Computed values

Calculations on Nd2Zn3Tl3 (space group Pmmm) (+0.8% biaxial strain in the (010) plane) with PET-OMat-S (machine-learned potential) yield a volume per atom of 25 Å^3/atom.
With GFN1-xTB (tight binding), we obtain for zinc-blende AlP (space group F-43m) (-0.5% biaxial strain in the (110) plane) a volume per atom of 21 Å^3/atom.
With DFT (PBEsol), we obtain for La8Te (space group P-62m) a volume per atom of 34 Å^3/atom.
Calculations on ordered Ge0.125Si0.875 (space group #8) with GFN1-xTB (tight binding) yield a volume per atom of 22 Å^3/atom.
With DFT (PBEsol), we obtain for HfTiMoN3 (hafnium titanium molybdenum nitride) (space group #156) (-1.5% isotropic strain within the (11-20) plane) a volume per atom of 10 Å^3/atom.
Calculations on Li8GeO6 (space group #148) with DFT (PBEsol) yield a volume per atom of 8 Å^3/atom. When Li8GeO6 (P63cm) is measured, the volume is 9.37 Å³/atom (diffraction).
Calculations on PbSi4Ge5 (space group #119) (+1% isotropic strain within the (001) plane) with PET-OMAD-S (machine-learned potential) yield a volume per atom of 23 Å^3/atom.
Calculations on BaSrHf2O6 (barium strontium hafnium oxide) (space group #44) with MACE-MPA-0 (machine-learned potential) yield a volume per atom of 14 Å^3/atom.